Relaxed structures from a DFT study of C on Hf's site in HfS2 (P-3m1)

They can include metastable forms and reference structures, such as a clean host or a free molecule. Learned potentials proposed many of the starting structures, and made any amorphous part.

A periodic cell (CHf17S36), relaxed in r2SCAN+rVV10 with forces of up to 0.14 eV/Å left:
54
Lattice="10.8913 0 0 5.4457 9.4321 0 0 0 11.7602" pbc="T T T"
Hf 7.432 0.005 0.031
Hf 9.152 2.996 0.025
Hf 12.622 3.131 0.189
Hf 14.454 6.324 0.215
S 6.997 8.559 1.075
S 3.666 2.04 1.43
S 7.256 2.112 1.445
S 5.52 5.261 1.437
S 9.1 5.283 1.435
S 10.881 8.362 1.432
S 10.893 2.199 1.526
S 12.683 5.248 1.535
S 14.465 8.344 1.506
S 1.798 1.053 4.438
S 9.055 1.059 4.449
S 3.614 4.2 4.447
S 5.431 7.344 4.438
S 9.052 7.349 4.441
S 5.425 1.065 4.453
S 7.235 4.2 4.451
S 10.87 4.205 4.455
S 12.684 7.346 4.457
Hf 3.614 0.013 5.879
Hf 7.245 0.012 5.882
Hf 10.871 0.007 5.871
Hf 9.054 3.15 5.881
Hf 5.424 3.155 5.891
Hf 12.683 3.15 5.875
Hf 7.238 6.293 5.88
Hf 10.87 6.297 5.887
Hf 14.502 6.298 5.877
S 3.603 2.104 7.324
S 7.237 2.109 7.312
S 10.873 2.1 7.308
S 9.051 5.25 7.316
S 12.69 5.246 7.31
S 5.424 5.257 7.326
S 7.245 8.391 7.303
S 10.868 8.396 7.315
S 14.506 8.392 7.311
S 5.45 1.074 10.291
S 8.951 1.129 10.287
S 7.259 4.203 10.297
S 9.149 7.307 10.309
S 5.628 7.652 10.347
S 1.654 0.803 10.354
S 10.955 4.146 10.35
S 3.592 4.228 10.437
S 12.796 7.31 10.357
C 6.479 8.862 11.215
Hf 7.36 6.124 11.739
Hf 10.918 6.268 11.72
Hf 9.28 9.43 11.718
Hf 5.429 3.161 11.752

A periodic cell (CHf17S36, charge +2), relaxed in r2SCAN+rVV10:
54
Lattice="10.8913 0 0 5.4457 9.4321 0 0 0 11.7602" pbc="T T T"
Hf 3.683 0.065 0.084
Hf 5.499 3.133 0.094
Hf 7.411 6.096 0.144
Hf 3.606 6.235 0.117
C 5.446 8.191 0.614
S 11.18 1.78 0.84
S 7.438 2.031 1.323
S 3.631 2.157 1.434
S 9.197 5.075 1.397
S 10.912 8.458 1.402
S 14.839 8.468 1.439
S 5.464 5.157 1.514
S 12.686 5.277 1.481
S 6.898 8.274 1.556
S 1.811 1.073 4.426
S 5.439 1.085 4.429
S 9.087 1.081 4.419
S 3.628 4.225 4.431
S 7.258 4.231 4.438
S 10.892 4.215 4.415
S 9.059 7.376 4.421
S 12.717 7.374 4.413
S 5.446 7.361 4.454
Hf 10.891 6.321 5.843
Hf 3.63 0.037 5.872
Hf 7.264 0.038 5.854
Hf 10.89 0.035 5.876
Hf 5.439 3.18 5.867
Hf 9.076 3.173 5.86
Hf 12.703 3.169 5.857
Hf 7.261 6.319 5.887
Hf 14.516 6.318 5.874
S 3.621 2.131 7.312
S 7.253 2.13 7.287
S 10.893 2.132 7.301
S 5.441 5.276 7.319
S 9.088 5.274 7.295
S 12.697 5.272 7.288
S 7.259 8.423 7.327
S 10.895 8.41 7.292
S 14.517 8.413 7.301
S 8.856 1.095 10.039
S 10.957 4.328 10.214
S 5.292 1.062 10.297
S 3.788 4.305 10.306
S 7.213 4.256 10.296
S 12.788 7.29 10.343
S 8.982 7.401 10.426
S 5.486 7.606 10.744
S 1.316 1.101 10.854
Hf 9.124 3.021 11.431
Hf 7.282 0.075 11.506
Hf 12.805 3.377 11.614
Hf 10.882 6.352 11.725

A periodic cell (CHf17S36, charge -2), relaxed in r2SCAN+rVV10 with forces of up to 0.13 eV/Å left:
54
Lattice="10.8913 0 0 5.4457 9.4321 0 0 0 11.7602" pbc="T T T"
Hf 14.514 6.371 0.012
Hf 12.783 9.399 0.012
Hf 3.587 0.112 0.135
Hf 1.887 3.034 0.131
Hf 10.825 6.247 0.059
C 1.231 0.722 0.425
S 10.936 1.779 1.298
S 8.989 5.19 1.349
S 7.011 8.6 1.297
S 7.301 2.117 1.406
S 5.483 5.28 1.401
S 3.804 2.19 1.548
S 12.679 5.184 1.457
S 14.378 8.301 1.472
S 10.833 8.385 1.46
S 1.794 1.033 4.462
S 5.426 1.033 4.461
S 9.056 1.032 4.453
S 3.608 4.175 4.465
S 7.236 4.172 4.462
S 10.869 4.167 4.45
S 5.425 7.322 4.454
S 9.047 7.321 4.451
S 12.687 7.316 4.457
Hf 5.419 3.125 5.9
Hf 9.047 3.122 5.892
Hf 12.68 3.128 5.892
Hf 7.231 6.267 5.89
Hf 10.87 6.269 5.875
Hf 14.5 6.275 5.889
Hf 9.056 9.413 5.887
Hf 12.688 9.41 5.883
Hf 16.311 9.413 5.89
S 3.603 2.074 7.331
S 7.237 2.073 7.316
S 10.869 2.077 7.322
S 5.421 5.222 7.318
S 9.056 5.225 7.316
S 12.681 5.223 7.315
S 7.24 8.369 7.318
S 10.868 8.361 7.311
S 14.499 8.367 7.317
S 8.935 1.05 10.237
S 5.368 7.204 10.228
S 7.254 4.191 10.258
S 12.645 7.306 10.336
S 1.57 0.905 10.434
S 5.375 1.034 10.366
S 3.577 4.14 10.368
S 10.956 4.16 10.373
S 9.084 7.412 10.373
Hf 9.065 3.012 11.582
Hf 7.132 6.356 11.576
Hf 5.464 3.16 11.704

A periodic cell (CHf17S36, charge -1, atomic moments summing to 0.6 μB), relaxed in r2SCAN+rVV10 with forces of up to 0.24 eV/Å left:
54
Lattice="10.8913 0 0 5.4457 9.4321 0 0 0 11.7602" pbc="T T T"
Hf 5.449 3.148 0.006
Hf 10.839 6.256 0.039
Hf 3.719 0.011 0.067
Hf 1.868 3.203 0.071
C 1 0.588 0.443
S 10.984 1.798 1.339
S 9.003 5.196 1.346
S 7.056 8.634 1.342
S 7.3 2.103 1.415
S 5.471 5.275 1.413
S 3.691 2.127 1.488
S 12.68 5.222 1.466
S 14.398 8.315 1.47
S 10.865 8.371 1.466
S 10.863 4.166 4.448
S 9.044 7.318 4.449
S 1.791 1.031 4.46
S 5.421 1.03 4.455
S 9.056 1.03 4.452
S 3.604 4.174 4.458
S 7.238 4.174 4.454
S 5.423 7.324 4.455
S 12.684 7.316 4.452
Hf 5.423 3.127 5.885
Hf 9.044 3.12 5.888
Hf 12.678 3.125 5.886
Hf 7.229 6.266 5.888
Hf 10.871 6.27 5.876
Hf 14.498 6.277 5.886
Hf 9.051 9.412 5.884
Hf 12.689 9.41 5.882
Hf 16.31 9.414 5.892
S 3.604 2.076 7.323
S 7.233 2.072 7.312
S 10.866 2.079 7.323
S 5.417 5.219 7.314
S 9.055 5.223 7.314
S 12.68 5.22 7.313
S 7.237 8.365 7.322
S 10.866 8.364 7.31
S 14.499 8.367 7.319
S 8.949 1.071 10.242
S 5.401 7.214 10.242
S 5.399 1.046 10.349
S 7.236 4.183 10.276
S 10.935 4.18 10.345
S 12.657 7.31 10.323
S 9.088 7.38 10.344
S 3.603 4.151 10.352
S 1.582 0.915 10.589
Hf 9.036 3.032 11.593
Hf 7.14 6.319 11.597
Hf 14.543 6.409 11.754
Hf 12.824 9.398 11.755

A periodic cell (CHf17S36, charge +1, atomic moments summing to 0.7 μB), relaxed in r2SCAN+rVV10 with forces of up to 0.10 eV/Å left:
54
Lattice="10.8913 0 0 5.4457 9.4321 0 0 0 11.7602" pbc="T T T"
Hf 5.435 3.145 0.013
Hf 12.828 9.422 0.048
Hf 9.151 3.025 0.067
Hf 12.646 3.131 0.178
Hf 14.468 6.309 0.182
S 6.991 8.552 1.058
S 3.662 2.028 1.434
S 5.521 5.259 1.431
S 9.095 5.282 1.429
S 10.865 8.353 1.433
S 7.254 2.098 1.462
S 10.886 2.169 1.51
S 12.691 5.249 1.521
S 14.481 8.377 1.476
S 1.813 1.059 4.44
S 9.067 1.06 4.444
S 5.44 7.342 4.437
S 9.067 7.348 4.436
S 12.708 7.348 4.447
S 5.443 1.074 4.457
S 3.636 4.195 4.46
S 7.245 4.193 4.455
S 10.885 4.202 4.452
Hf 3.63 0.011 5.878
Hf 7.257 0.011 5.878
Hf 10.885 0.01 5.867
Hf 5.438 3.157 5.906
Hf 9.07 3.151 5.877
Hf 12.699 3.152 5.884
Hf 7.253 6.293 5.876
Hf 10.882 6.299 5.882
Hf 14.518 6.3 5.886
S 3.618 2.101 7.332
S 7.265 2.1 7.331
S 10.882 2.101 7.311
S 5.441 5.262 7.334
S 9.069 5.251 7.31
S 12.7 5.252 7.313
S 7.257 8.392 7.298
S 10.886 8.396 7.313
S 14.517 8.396 7.311
S 1.641 0.793 10.332
S 5.456 1.071 10.282
S 8.95 1.115 10.287
S 7.26 4.17 10.294
S 9.144 7.302 10.293
S 5.612 7.644 10.332
S 10.951 4.124 10.357
S 3.596 4.218 10.434
S 12.797 7.314 10.352
C 6.474 8.856 11.201
Hf 7.355 6.116 11.713
Hf 10.915 6.265 11.7
Hf 9.271 9.424 11.704

A periodic cell (CHf17S36, charge +1, atomic moments summing to 0.6 μB), relaxed in r2SCAN+rVV10:
54
Lattice="10.8913 0 0 5.4457 9.4321 0 0 0 11.7602" pbc="T T T"
Hf 12.638 3.042 0.039
Hf 8.967 9.425 0.028
Hf 7.307 6.317 0.145
Hf 9.133 3.164 0.158
S 14.807 8.546 1.042
S 7.237 2.03 1.408
S 3.644 2.102 1.428
S 5.374 5.251 1.403
S 12.686 5.289 1.408
S 10.928 8.34 1.412
S 10.9 2.168 1.472
S 9.1 5.256 1.495
S 7.332 8.359 1.466
S 1.804 1.089 4.421
S 5.422 1.095 4.43
S 9.057 1.085 4.419
S 3.622 4.217 4.435
S 7.234 4.226 4.434
S 10.873 4.228 4.426
S 5.429 7.37 4.419
S 9.054 7.375 4.423
S 12.691 7.379 4.412
Hf 10.877 0.04 5.845
Hf 3.61 0.039 5.857
Hf 7.234 0.041 5.855
Hf 5.437 3.179 5.878
Hf 9.059 3.183 5.857
Hf 12.685 3.178 5.856
Hf 7.246 6.33 5.866
Hf 10.874 6.324 5.858
Hf 14.501 6.321 5.854
S 3.6 2.128 7.306
S 7.251 2.13 7.309
S 10.871 2.13 7.289
S 5.426 5.285 7.304
S 9.062 5.279 7.292
S 12.687 5.279 7.289
S 7.243 8.424 7.292
S 10.872 8.419 7.29
S 14.501 8.421 7.274
S 9.259 0.766 10.314
S 1.916 1.097 10.279
S 5.44 1.06 10.265
S 10.832 4.119 10.326
S 3.636 4.169 10.267
S 8.984 7.321 10.321
S 12.644 7.303 10.266
S 5.3 7.628 10.318
S 7.305 4.219 10.395
C 15.319 8.842 11.183
Hf 5.472 3.151 11.738
Hf 3.538 6.123 11.692
Hf 10.87 6.277 11.663
Hf 12.524 9.43 11.698

A periodic cell (CHf17S36), relaxed in r2SCAN+rVV10 with forces of up to 0.12 eV/Å left:
54
Lattice="10.8913 0 0 5.4457 9.4321 0 0 0 11.7602" pbc="T T T"
Hf 1.78 2.977 0.049
Hf 5.507 3.14 0.016
Hf 8.94 9.429 0.05
Hf 9.191 3.133 0.232
Hf 7.345 6.329 0.239
S 14.814 8.521 1.115
S 7.256 2.013 1.46
S 3.671 2.087 1.47
S 5.399 5.227 1.461
S 12.717 5.257 1.458
S 10.94 8.332 1.455
S 10.924 2.184 1.557
S 9.133 5.235 1.554
S 7.378 8.316 1.556
S 9.09 1.046 4.472
S 1.835 1.052 4.48
S 5.462 1.055 4.483
S 3.651 4.192 4.483
S 7.274 4.192 4.483
S 10.911 4.198 4.488
S 5.457 7.337 4.472
S 9.098 7.34 4.489
S 12.727 7.342 4.474
Hf 0.021 0.004 5.903
Hf 3.643 0.005 5.915
Hf 7.272 0.006 5.912
Hf 1.833 3.141 5.914
Hf 5.461 3.144 5.922
Hf 9.098 3.144 5.909
Hf 3.648 6.285 5.912
Hf 7.28 6.295 5.909
Hf 10.91 6.289 5.92
S 3.648 2.1 7.345
S 10.906 2.092 7.343
S 9.089 5.239 7.343
S 12.727 5.24 7.348
S 7.273 8.386 7.344
S 10.909 8.388 7.348
S 14.535 8.384 7.333
S 7.284 2.098 7.355
S 5.465 5.248 7.355
S 5.472 1.042 10.32
S 1.941 1.089 10.321
S 3.668 4.168 10.322
S 12.669 7.283 10.325
S 9.283 0.755 10.396
S 10.852 4.106 10.379
S 9.013 7.292 10.383
S 5.319 7.619 10.395
S 7.338 4.207 10.468
C 15.34 8.826 11.262
Hf 10.904 6.255 11.74
Hf 3.563 6.103 11.756
Hf 12.542 9.415 11.753

A periodic cell (CHf35S72, charge +1, atomic moments summing to 0.6 μB), relaxed in r2SCAN+rVV10:
108
Lattice="10.8913 -6.2881 -5.8801 0 12.5762 -5.8801 10.8913 6.2881 5.8801" pbc="T T T"
S 10.869 -2.162 -7.262
S 9.09 1.02 -7.324
S 12.711 1.023 -7.333
S 7.265 4.168 -7.324
S 10.893 4.171 -7.329
S 14.531 4.165 -7.314
S 5.452 7.323 -7.324
S 9.078 7.31 -7.325
S 12.709 7.313 -7.304
S 16.336 7.287 -7.304
S 18.1 10.425 -7.318
S 3.581 10.459 -7.258
S 7.262 10.46 -7.331
S 10.894 10.466 -7.313
S 14.499 10.47 -7.308
Hf 10.929 -0.014 -5.895
Hf 5.455 3.124 -5.877
Hf 9.086 3.117 -5.885
Hf 12.712 3.118 -5.889
Hf 14.502 6.247 -5.872
Hf 7.262 6.269 -5.883
Hf 10.882 6.257 -5.885
Hf 5.476 9.432 -5.895
Hf 9.081 9.413 -5.889
Hf 12.685 9.4 -5.875
Hf 16.282 9.378 -5.918
Hf 10.862 12.562 -5.874
Hf 14.452 12.567 -5.868
Hf 12.683 -3.193 -5.759
Hf 3.595 12.543 -5.758
Hf 9.174 -3.124 -5.678
Hf 1.903 9.467 -5.674
S 20.256 11.671 -4.813
S 7.269 2.063 -4.463
S 10.895 2.073 -4.454
S 14.524 2.079 -4.454
S 5.442 5.223 -4.459
S 9.074 5.212 -4.451
S 7.265 8.36 -4.454
S 9.088 11.503 -4.453
S 10.929 -4.186 -4.407
S 9.087 -1.032 -4.406
S 12.726 -1.005 -4.425
S 12.696 5.205 -4.445
S 16.345 5.215 -4.434
S 3.674 8.346 -4.405
S 10.88 8.354 -4.445
S 14.513 8.355 -4.442
S 18.146 8.378 -4.442
S 1.863 11.517 -4.399
S 5.514 11.486 -4.426
S 12.715 11.512 -4.434
S 16.35 11.493 -4.44
S 16.336 1.036 -1.475
S 9.089 13.595 -1.462
S 20.162 0.755 -1.417
S 5.435 1.021 -1.418
S 9.094 1.031 -1.444
S 12.719 1.031 -1.435
S 1.919 1.085 -1.386
S 18.229 4.106 -1.387
S 3.623 4.159 -1.421
S 7.266 4.17 -1.449
S 10.907 4.17 -1.442
S 14.54 4.165 -1.428
S 5.459 7.32 -1.445
S 9.089 7.319 -1.438
S 12.72 7.321 -1.43
S 16.344 7.314 -1.44
S 7.274 10.46 -1.433
S 10.899 10.469 -1.43
S 14.526 10.459 -1.439
S 12.693 13.696 -1.383
S 10.753 17.048 -1.415
C 9.881 18.259 -0.553
Hf 7.238 -0.006 -0.012
Hf 17.981 -0.029 -0.039
Hf 5.436 3.115 -0.01
Hf 9.072 3.127 -0.018
Hf 12.711 3.135 0.006
Hf 16.36 3.15 0.01
Hf 3.633 6.232 -0.015
Hf 7.263 6.253 -0.019
Hf 10.894 6.259 -0.012
Hf 14.531 6.268 0
Hf 18.163 6.259 -0.038
Hf 5.438 9.372 0.005
Hf 9.093 9.4 0.007
Hf 12.713 9.414 0.002
Hf 7.238 12.48 0.014
Hf 10.934 12.547 0.012
Hf 14.527 12.56 -0.036
Hf 8.987 15.549 -0.037
S 18.151 2.004 1.419
S 7.277 2.076 1.424
S 10.893 2.086 1.436
S 14.529 2.071 1.431
S 5.456 5.226 1.425
S 9.081 5.218 1.42
S 12.72 5.225 1.435
S 16.36 5.214 1.43
S 7.273 8.35 1.435
S 10.906 8.357 1.435
S 14.524 8.361 1.441
S 9.082 11.508 1.432
S 12.725 11.521 1.435
S 10.829 14.677 1.418
S 3.678 2.099 1.503

A periodic cell (CHf35S72), relaxed in r2SCAN+rVV10:
108
Lattice="10.8913 -6.2881 -5.8801 0 12.5762 -5.8801 10.8913 6.2881 5.8801" pbc="T T T"
S 10.831 -2.155 -7.266
S 9.088 1.027 -7.315
S 12.701 1.027 -7.311
S 7.265 4.183 -7.326
S 10.887 4.179 -7.312
S 14.526 4.17 -7.295
S 5.443 7.338 -7.314
S 9.073 7.322 -7.311
S 12.703 7.322 -7.298
S 16.329 7.296 -7.302
S 3.558 10.44 -7.263
S 18.097 10.437 -7.303
S 7.25 10.467 -7.31
S 10.884 10.475 -7.293
S 14.493 10.474 -7.301
C 20.773 11.984 -6.406
Hf 10.927 -0.031 -5.867
Hf 9.074 3.116 -5.879
Hf 12.706 3.119 -5.874
Hf 16.318 3.089 -5.857
Hf 18.12 6.199 -5.859
Hf 7.247 6.28 -5.879
Hf 10.875 6.266 -5.877
Hf 14.495 6.256 -5.869
Hf 9.068 9.425 -5.873
Hf 12.678 9.406 -5.869
Hf 16.278 9.385 -5.91
Hf 5.451 9.458 -5.866
Hf 3.502 12.582 -5.854
Hf 7.202 12.574 -5.863
Hf 10.846 12.569 -5.857
Hf 14.441 12.574 -5.859
Hf 9.18 -3.133 -5.637
Hf 1.893 9.493 -5.632
S 20.252 11.683 -4.786
S 7.255 2.073 -4.462
S 5.435 5.226 -4.461
S 9.064 -1.004 -4.391
S 12.712 -1.034 -4.433
S 10.884 2.081 -4.445
S 14.519 2.09 -4.435
S 9.065 5.221 -4.449
S 12.693 5.217 -4.437
S 16.335 5.232 -4.423
S 3.677 8.332 -4.388
S 7.255 8.366 -4.444
S 10.876 8.364 -4.436
S 14.507 8.363 -4.435
S 18.136 8.386 -4.433
S 5.472 11.507 -4.432
S 9.082 11.51 -4.435
S 12.709 11.513 -4.423
S 16.342 11.496 -4.433
S 10.902 -4.105 -4.345
S 1.906 11.474 -4.341
S 16.328 1.042 -1.462
S 9.077 13.603 -1.457
S 20.152 0.767 -1.386
S 5.456 1.025 -1.423
S 9.087 1.032 -1.422
S 12.707 1.039 -1.423
S 1.911 1.09 -1.429
S 18.213 4.119 -1.378
S 3.627 4.194 -1.423
S 7.262 4.18 -1.437
S 10.897 4.179 -1.426
S 14.528 4.175 -1.423
S 5.448 7.336 -1.422
S 9.079 7.33 -1.426
S 12.708 7.324 -1.43
S 16.334 7.317 -1.441
S 7.264 10.466 -1.422
S 10.891 10.476 -1.42
S 14.515 10.469 -1.441
S 12.684 13.696 -1.373
S 10.748 17.057 -1.384
Hf 17.977 -0.014 -0.023
Hf 1.768 3.01 0.025
Hf 5.41 3.11 -0.02
Hf 9.057 3.127 -0.005
Hf 12.707 3.144 0.016
Hf 16.358 3.166 0.011
Hf 3.61 6.218 0.017
Hf 7.247 6.26 -0.006
Hf 10.885 6.271 0
Hf 14.522 6.282 0.004
Hf 18.164 6.263 -0.041
Hf 9.086 9.411 0.018
Hf 12.714 9.414 0.005
Hf 16.341 9.42 -0.007
Hf 10.931 12.562 0.015
Hf 14.518 12.578 -0.038
Hf 8.988 15.557 -0.02
S 18.125 2.013 1.44
S 7.259 2.092 1.436
S 10.887 2.095 1.446
S 14.523 2.08 1.436
S 5.453 5.221 1.436
S 9.074 5.226 1.428
S 12.711 5.234 1.439
S 16.348 5.229 1.434
S 7.268 8.36 1.448
S 10.899 8.37 1.44
S 14.529 8.374 1.43
S 9.073 11.517 1.437
S 12.714 11.521 1.436
S 10.817 14.674 1.441
S 3.652 2.096 1.471

A periodic cell (CHf35S72, charge +2), relaxed in r2SCAN+rVV10:
108
Lattice="10.8913 -6.2881 -5.8801 0 12.5762 -5.8801 10.8913 6.2881 5.8801" pbc="T T T"
C 10.866 5.011 -11.116
S 10.989 -1.99 -7.399
S 9.072 1.064 -7.284
S 12.734 1.088 -7.295
S 7.277 4.18 -7.29
S 10.885 4.189 -7.269
S 14.518 4.202 -7.312
S 5.446 7.347 -7.313
S 9.088 7.342 -7.31
S 12.702 7.34 -7.307
S 16.344 7.331 -7.302
S 18.22 10.379 -7.298
S 7.236 10.497 -7.302
S 10.895 10.483 -7.3
S 14.537 10.487 -7.284
S 3.53 10.521 -7.22
Hf 10.878 0.026 -5.879
Hf 14.571 0.1 -5.879
Hf 5.479 3.096 -5.858
Hf 12.704 3.166 -5.854
Hf 7.279 6.288 -5.882
Hf 14.516 6.299 -5.879
Hf 5.451 9.438 -5.894
Hf 9.076 9.43 -5.875
Hf 12.708 9.427 -5.864
Hf 16.328 9.446 -5.866
Hf 10.913 12.575 -5.859
Hf 7.309 -0.043 -5.83
Hf 9.085 3.146 -5.824
Hf 10.897 6.291 -5.849
Hf 1.898 9.221 -5.796
Hf 19.884 9.226 -5.809
Hf 7.278 12.573 -5.847
Hf 14.558 12.561 -5.807
S 11.186 -4.55 -5.076
S 9.135 -1.19 -4.523
S 16.456 11.551 -4.486
S 12.73 -0.981 -4.408
S 7.272 2.074 -4.406
S 10.907 2.099 -4.413
S 14.551 2.127 -4.424
S 5.46 5.237 -4.441
S 16.339 5.236 -4.437
S 9.069 5.261 -4.419
S 12.719 5.259 -4.421
S 3.667 8.345 -4.394
S 18.134 8.342 -4.383
S 7.242 8.4 -4.45
S 10.883 8.395 -4.431
S 14.531 8.383 -4.433
S 9.052 11.526 -4.431
S 12.708 11.518 -4.419
S 20.253 11.494 -4.423
S 5.356 11.55 -4.419
S 1.451 11.383 -4.333
S 19.838 1.058 -1.668
S 16.29 1.059 -1.465
S 3.743 4.25 -1.477
S 18.115 4.222 -1.488
S 7.279 10.471 -1.457
S 5.358 1.038 -1.403
S 9.056 1.028 -1.412
S 12.73 1.036 -1.384
S 7.286 4.175 -1.418
S 10.931 4.162 -1.41
S 14.551 4.165 -1.388
S 5.479 7.347 -1.445
S 9.11 7.304 -1.439
S 12.745 7.287 -1.423
S 16.362 7.308 -1.394
S 10.913 10.433 -1.445
S 14.549 10.447 -1.439
S 9.098 13.593 -1.431
S 12.699 13.597 -1.433
S 10.883 17.032 -0.995
S 1.367 1.106 -0.921
Hf 18.186 0.056 -0.255
Hf 19.996 3.06 -0.318
Hf 3.657 0.075 0.041
Hf 9.101 3.135 0.011
Hf 16.371 3.137 0.033
Hf 1.956 3.406 -0.048
Hf 7.305 6.288 0.005
Hf 10.923 6.258 0.014
Hf 14.553 6.264 0.038
Hf 5.457 9.443 -0.016
Hf 9.097 9.389 -0.008
Hf 12.726 9.378 -0.003
Hf 7.222 12.504 -0.01
Hf 10.9 12.475 0.032
Hf 14.575 12.489 -0.018
Hf 12.732 3.124 0.051
Hf 5.49 3.181 0.058
S 18.328 2.029 1.315
S 9.097 5.225 1.446
S 5.468 5.27 1.445
S 7.266 8.384 1.416
S 10.909 8.364 1.433
S 9.064 11.482 1.428
S 12.745 11.483 1.424
S 3.649 2.15 1.455
S 7.278 2.086 1.454
S 10.901 2.085 1.472
S 14.576 2.088 1.48
S 12.723 5.23 1.482
S 16.378 5.199 1.476
S 14.537 8.364 1.461
S 10.886 14.532 1.471

A periodic cell (CHf35S72, charge -2), relaxed in r2SCAN+rVV10:
108
Lattice="10.8913 -6.2881 -5.8801 0 12.5762 -5.8801 10.8913 6.2881 5.8801" pbc="T T T"
S 11.001 -2.148 -7.303
S 9.096 1.025 -7.305
S 12.708 1.029 -7.315
S 7.258 4.195 -7.306
S 10.894 4.188 -7.321
S 14.512 4.2 -7.329
S 9.071 7.347 -7.321
S 12.705 7.341 -7.312
S 16.324 7.342 -7.311
S 5.433 7.371 -7.303
S 7.242 10.495 -7.317
S 10.89 10.474 -7.329
S 14.516 10.472 -7.311
S 18.113 10.461 -7.343
S 3.637 10.607 -7.3
Hf 10.903 -0.088 -5.875
Hf 7.305 -0.042 -5.857
Hf 9.085 3.128 -5.89
Hf 12.707 3.123 -5.887
Hf 5.448 3.15 -5.88
Hf 7.25 6.31 -5.889
Hf 10.89 6.291 -5.89
Hf 14.528 6.293 -5.878
Hf 3.613 6.354 -5.855
Hf 9.055 9.45 -5.887
Hf 12.709 9.442 -5.877
Hf 5.375 9.492 -5.875
Hf 16.358 9.45 -5.853
Hf 20.005 9.553 -5.896
S 10.992 -4.474 -4.579
S 1.621 11.771 -4.575
S 9.107 -1.152 -4.49
S 7.273 2.088 -4.454
S 10.898 2.077 -4.466
S 14.534 2.094 -4.47
S 9.075 5.243 -4.465
S 12.698 5.232 -4.46
S 16.33 5.23 -4.463
S 5.442 5.261 -4.453
S 7.246 8.406 -4.465
S 10.876 8.387 -4.46
S 18.145 8.368 -4.455
S 3.555 8.47 -4.488
S 9.079 11.545 -4.468
S 12.691 11.534 -4.461
S 16.314 11.537 -4.455
S 12.734 -1.069 -4.43
S 14.505 8.379 -4.443
S 19.851 11.467 -4.443
S 5.439 11.569 -4.43
S 9.08 1.051 -1.455
S 12.707 1.056 -1.45
S 19.865 1.053 -1.545
S 7.314 4.228 -1.472
S 10.922 4.21 -1.458
S 18.144 4.209 -1.478
S 5.446 7.343 -1.456
S 9.103 7.361 -1.456
S 7.264 10.484 -1.45
S 12.712 13.616 -1.474
S 10.843 16.685 -1.543
S 1.592 0.922 -1.351
S 16.31 1.049 -1.449
S 5.435 1.075 -1.422
S 3.645 4.171 -1.423
S 14.539 4.202 -1.447
S 16.367 7.338 -1.422
S 12.733 7.356 -1.438
S 10.905 10.497 -1.447
S 14.535 10.512 -1.421
S 9.062 13.607 -1.448
Hf 19.986 3.003 -0.217
Hf 12.589 15.814 -0.212
Hf 7.249 0.013 -0.019
Hf 10.907 0.004 -0.027
Hf 14.564 -0.002 -0.015
Hf 18.27 -0.021 -0.018
Hf 12.728 3.144 -0.025
Hf 16.373 3.11 -0.029
Hf 5.505 3.183 -0.046
Hf 9.107 3.152 -0.029
Hf 3.632 6.272 -0.018
Hf 7.278 6.318 -0.029
Hf 10.912 6.304 -0.019
Hf 14.553 6.286 -0.012
Hf 5.454 9.449 -0.029
Hf 9.083 9.459 -0.023
Hf 12.716 9.468 -0.013
Hf 7.278 12.62 -0.015
Hf 10.875 12.628 -0.026
Hf 3.583 0.151 0.112
Hf 1.916 3.028 0.111
C 1.264 0.737 0.406
S 7.314 2.115 1.406
S 10.909 2.101 1.405
S 14.537 2.107 1.416
S 18.208 2.113 1.383
S 12.72 5.249 1.412
S 16.353 5.228 1.422
S 5.486 5.281 1.408
S 9.093 5.255 1.397
S 7.271 8.405 1.405
S 10.902 8.398 1.411
S 14.519 8.388 1.432
S 9.087 11.542 1.42
S 12.701 11.554 1.424
S 10.929 14.718 1.386
S 3.823 2.211 1.527
